Benchmark for PN4H8I (P4/nbm)

Volume
- calculated, r2SCAN+rVV10: 11.97 Å³/atom
- calculated, r2SCAN+D4: 12.18 Å³/atom
- expt.: 12.34 Å³/atom (diffraction)